{"compound": "CaAuAgIn", "space_group": "F-43m", "method": "PET-OMAD-S (machine-learned potential)", "softest optical mode frequency at q = 0 (negative if unstable) [cm-1]": 62.33}
{"compound": "Br4 Cl2 Na1 Te1 Tl1", "space_group": "No. 5", "method": "HSE12", "K0 [GPa]": 11}
{"compound": "Ag1 Ba2 Pd2", "space_group": "No. 12", "method": "HSE06", "calculated energy band gap [eV]": 0.00}
{"compound": "rock-salt InAs", "space_group": "No. 225", "system": "-1% biaxial strain in the (001) plane", "method": "PBEsol", "softest optical mode frequency at q = 0 (negative if unstable) [cm-1]": 113.0}
{"compound": "GaCl2Br", "space_group": "C2/m", "system": "at 3 GPa", "method": "sX-LDA", "calculated lowest direct bandgap [eV]": 4.598}
{"compound": "1T-PdSe2", "space_group": "No. 164", "system": "+2% uniaxial strain along [0001]", "method": "PBEsol", "average volume per atom [A^3/atom]": 19.4, "measured": "unstrained PdSe2 (Pbca): volume 21.20 Å³/atom (diffraction)"}
{"compound": "Mg2 P2 Sr1", "space_group": "No. 139", "method": "HSE06", "remark": "without LO-TO splitting", "highest optical phonon frequency at Γ [cm-1]": 363}
{"compound": "As2 Mo1", "space_group": "No. 187", "method": "r2SCAN", "cell parameter a [Å]": 3.474, "lattice parameter c [Å]": 5.462, "density ρ [g/cc]": 7.150, "mean nearest-neighbour distance [Å]": 2.456, "mean nearest-neighbour (NN) distance of arsenic for a coordination number of 4 [Å]": 2.493}
{"compound": "La4 O2 S3 Te1", "space_group": "No. 8", "method": "r2SCAN", "static relative permittivity": 24.4}
{"compound": "Br6 Hf1 Tl2", "space_group": "No. 12", "method": "r2SCAN", "remark": "without LO-TO splitting", "highest optical phonon frequency at Γ [cm-1]": 204}
{"compound": "MgMnO3 ilmenite", "method": "PBEsol", "remark": "not the ground state; without LO-TO splitting", "highest optical phonon frequency at Γ [cm-1]": 679}
{"compound": "Mg1 S1 Se1 Zn1", "space_group": "No. 25", "method": "HSE12", "calculated lowest direct bandgap [eV]": 3.515}
{"compound": "Al5 As2 Sb3", "space_group": "No. 119", "method": "r2SCAN", "softest optical mode frequency at q = 0 (negative if unstable) [cm-1]": 57.81, "lattice thermal conductivity (κxx + κyy + κzz)/3 at room temperature [W/m·K]": 33.92, "in-plane (⊥ c) lattice thermal conductivity at room temperature [W/m·K]": 39.89, "orientation-averaged phonon thermal conductivity at room temperature for isotopically pure material [W/m·K]": 34.68}
{"compound": "Al1 Ga3 P3 Sb1", "space_group": "No. 160", "method": "AM05", "calculated energy band gap [eV]": 0.51}
{"compound": "Hg1 Mg1 Se2", "space_group": "No. 156", "method": "HSE06", "calculated energy band gap [eV]": 0.98}
{"compound": "Ag2 K1 Mg2 Rb1 Te4", "space_group": "No. 21", "method": "evGW@r2SCAN", "calculated energy band gap [eV]": 2.89}
{"compound": "Sc2S3", "space_group": "C2/m", "system": "-2.25% uniaxial strain along [010], other dimensions held", "method": "PBEsol", "strain energy [meV/atom]": 4.601, "stress along the uniaxial loading direction (positive for tension) [GPa]": -3.240}
{"compound": "IrNi2InC", "space_group": "P4/mmm", "method": "PBEsol+DMFT", "calculated energy band gap [eV]": 0.00}
{"compound": "Hg1 S2 Te1 Zn2", "space_group": "No. 156", "method": "PBEsol", "softest optical mode frequency at q = 0 (negative if unstable) [cm-1]": 31.41, "lattice thermal conductivity (κxx + κyy + κzz)/3 at room temperature [W/m·K]": 2.490, "in-plane (⊥ c) lattice thermal conductivity at room temperature [W/m·K]": 2.834, "orientation-averaged phonon thermal conductivity at room temperature for isotopically pure material [W/m·K]": 2.527}
{"compound": "As2 Ca1 S4", "space_group": "No. 166", "method": "HSE06+D3(BJ)", "electron effective mass [m_0]": 0.28}
{"compound": "Hf3 In1 Ti1", "space_group": "No. 44", "system": "+3% uniaxial strain along [100], other dimensions held", "method": "N12", "calculated energy band gap [eV]": 0.00}
{"compound": "FePt2Hg", "space_group": "P4/mmm", "system": "on the lattice of FePt2Zn", "method": "PBEsol", "electronic DOS in a window of about ±0.2 eV centered on the Fermi energy [states/eV per atom]": 0.533, "Fermi-surface average of vF [10⁵ m/s]": 5.301, "spin polarisation of the electronic states near the Fermi level [%]": -43.95, "largest atomic spin magnetic moment [Bohr magnetons]": 2.834}
{"compound": "W2NbB2", "space_group": "P4/mbm", "method": "PBEsol", "intrinsic resistivity at 300 K [micro-ohm cm]": 28.7}
{"compound": "Br2 Cl1 In2 K1", "space_group": "No. 139", "method": "WC", "calculated lowest direct bandgap [eV]": 1.572}